{"compound": "fluorite-type PtSn2", "space_group": "Fm-3m", "system": "(111) surface plane, film 11.2 angstroms in thickness", "method": "PBE", "remark": "doubtful: it includes the strain energy of another functional's geometry", "surface energy [J/m²]": 0.45}
{"compound": "Li5Al4 intermetallic", "space_group": "C2/m", "system": "Pb at the Al position (next to 3 Al and 11 Li), 1 in every 32 substituted", "method": "LDA", "remark": "doubtful: it includes the strain energy of another functional's geometry", "substitution energy [eV]": -0.06}
{"compound": "scandium gallium oxide ScGa3O6", "space_group": "Cm", "system": "neutral Ga vacancy (site 1 of 3), vs. pure elements, 30 atoms/cell", "method": "LDA", "remark": "doubtful: it includes the strain energy of another functional's geometry", "defect formation energy [eV]": 9.31}
{"compound": "AuGa", "system": "(001) film, about 9 Å thick, with In for the outermost Ga", "method": "r2SCAN", "remark": "doubtful", "work function [eV]": 4.24}
{"compound": "zinc-blende GaAs", "system": "(110) surface plane, film 16.0 angstroms in thickness", "method": "r2SCAN", "ionization potential [eV]": 5.14, "measured": "ionisation energy = 5.4 eV (single crystal, (110) face, cleaved surface, photoelectric yield spectra)"}
{"compound": "Mo2Se3Te", "space_group": "P3m1", "method": "PBE", "calculated widest gap near the Fermi level [eV]": 0.679, "calculated gap between filled and empty levels [eV]": 0.679, "measured": "Mo2Se3Te (alloy, P63/mmc): optical gap = 1.42 eV (1 layer, photoluminescence peak)"}
{"compound": "lithium niobium bismuth oxide Li2NbBiO6", "space_group": "R-3", "system": "(11-20) surface plane, film 7.8 angstroms in thickness", "method": "PBEsol", "mean distance to the nearest neighbour [Å]": 1.938, "distance between the film's outermost nuclei [Å]": 7.126, "shortest distance between two atoms [Å]": 1.769}
{"compound": "ordered Hf0.5Zr0.5", "space_group": "P-6m2", "system": "Nb at the Zr position, +2% biaxial strain in the (0001) plane, 1/18 doping", "method": "SevenNet-0 (machine-learned potential)", "substitution energy [eV]": 0.35}
{"compound": "ordered PdGe0.5Si0.5", "space_group": "P21/m", "system": "(010) surface plane, film 5.2 angstroms in thickness", "method": "PBE", "work function [eV]": 4.42}
{"compound": "NbMoN2", "space_group": "P-6m2", "method": "PW91", "remark": "doubtful: it includes the strain energy of another functional's geometry", "energy of formation [eV per atom]": -0.84}
{"compound": "ZrSiSe", "space_group": "P4/nmm", "system": "(101) surface plane, film 13.2 angstroms in thickness", "method": "LDA", "work function [eV]": 5.29}
{"compound": "Ba2ZnTeO6", "space_group": "Fm-3m", "method": "PBE", "energy of formation [eV per atom]": -1.81}
{"compound": "layered alpha-LiAlO2", "system": "(11-20) surface plane, film 5.6 angstroms in thickness", "method": "PBE", "electron affinity [eV]": 2.54}
{"compound": "CdZnS2", "space_group": "P3m1", "system": "In substituting for Cd (site 2 of 2), 1 in 8", "method": "LDA", "calculated widest gap near the Fermi level [eV]": 1.021, "calculated gap between filled and empty levels [eV]": 0.000}
{"compound": "CsCl-type BeNi", "method": "WC", "density of states within about 0.2 eV of the Fermi level [states/eV per atom]": 0.472, "mean Fermi velocity [10⁵ m/s]": 4.558}
{"compound": "ordered Hf0.5Ti0.5O2", "space_group": "I-4m2", "system": "(100) surface plane, film 3.9 angstroms in thickness", "method": "HSE03", "calculated band gap [eV]": 4.98, "measured": "Hf0.5Ti0.5O2 (orthorhombic, Pbcn): optical gap = 3.42 eV (film, as deposited, indirect allowed transition, XPS Hf:Ti 0.48:0.52, optical absorption)"}
{"compound": "GaAl2AsSb2", "space_group": "P3m1", "system": "(11-20) surface plane, film 8.6 angstroms in thickness", "method": "PBE", "surface energy [J/m²]": 0.49}
{"compound": "CdHgSTe", "space_group": "P3m1", "system": "(11-20) surface plane, film 8.7 angstroms in thickness", "method": "PBEsol", "ionization potential [eV]": 5.40}
{"compound": "NiAg3 intermetallic", "system": "(111)-oriented slab, roughly 9 Å in thickness, outermost Ag sites occupied by Cd", "method": "PBEsol", "mean distance to the nearest neighbour [Å]": 2.709, "height between the outermost atoms [Å]": 7.094, "distance from a replaced site to the nearest atom of the rest of the film [Å]": 2.788}
{"compound": "GaAl2Sb3", "space_group": "Imm2", "system": "(010) surface, 6.6 Å film", "method": "MACE-MPA-0 (machine-learned potential)", "surface energy [J/m²]": 0.50}
{"compound": "tungsten chromium oxide WCr3O8", "space_group": "Cmmm", "system": "neutral O vacancy (site 1 of 3), vs. pure elements, 24 atoms/cell", "method": "PBEsol", "defect formation energy [eV]": 4.45}
{"compound": "ZrTi2 intermetallic", "space_group": "P6/mmm", "system": "(10-10) surface plane, film 4.0 angstroms in thickness", "method": "WC", "density of states within about 0.2 eV of the Fermi level [states/eV per atom]": 2.591}
{"compound": "Al2NP", "space_group": "R3m", "system": "(11-20) surface plane, film 3.5 angstroms in thickness", "method": "vdW-DF", "ionization potential [eV]": 5.87}
{"compound": "zirconium platinum silicide ZrPtSi", "space_group": "Pnma", "system": "(010) surface plane, film 7.8 angstroms in thickness", "method": "PET-OMat-S (machine-learned potential)", "surface energy [J/m²]": 2.14}
{"compound": "CoCu2", "space_group": "P-3m1", "system": "(11-20) surface, 3.7 Å film", "method": "PBEsol", "mean distance to the nearest neighbour [Å]": 2.377, "distance between the film's outermost nuclei [Å]": 2.449, "shortest distance between two atoms [Å]": 2.146}
{"compound": "SbOBr", "space_group": "P4/nmm", "system": "neutral Br vacancy, cell size N_atoms = 24", "method": "LDA", "remark": "doubtful", "net spin moment of the cell [μB]": 0.070, "largest spin moment on one atom [μB]": 0.004}
{"compound": "ordered Ge0.25Si0.75", "space_group": "P3m1", "system": "Al at the Si position (site 8 of 9), 1 in every 36 substituted", "method": "HSEsol", "calculated widest gap near the Fermi level [eV]": 0.937, "calculated gap between filled and empty levels [eV]": 0.000}
{"compound": "ZrNF", "space_group": "F-43m", "system": "(110) surface plane, film 9.1 angstroms in thickness", "method": "r²SCAN+rVV10", "remark": "doubtful: it includes the strain energy of another functional's geometry", "surface energy [J/m²]": 1.36}
{"compound": "chromium molybdenum nitride CrMoN2", "space_group": "P63/mmc", "system": "Ti at the Mo position, doped with 12.5% titanium", "method": "PBEsol", "density of states within about 0.4 eV of the Fermi level [states/eV per atom]": 0.576}
{"compound": "ordered Ga0.75Al0.25As", "space_group": "Amm2", "system": "Be at the Al position, 1 in every 4 substituted", "method": "PBE", "calculated widest gap near the Fermi level [eV]": 0.533, "calculated gap between filled and empty levels [eV]": 0.000, "measured": "Ga0.75Al0.25As (alloy, F-43m): band gap = 1.81 eV (film, 300 K, direct, reflectivity)"}
{"compound": "hexagonal TaSi2", "system": "(0001) surface plane, film 4.4 angstroms in thickness", "method": "PBEsol", "density of states within about 0.2 eV of the Fermi level [states/eV per atom]": 0.617}
{"compound": "magnesium gallium aluminum oxide Mg2Ga3AlO8", "space_group": "Cm", "system": "neutral Mg antisite on the Ga site (4-fold site), vs. pure elements, 28 atoms/cell", "method": "MACE-MPA-0+D3(BJ) (machine-learned potential)", "defect formation energy [eV]": -0.62}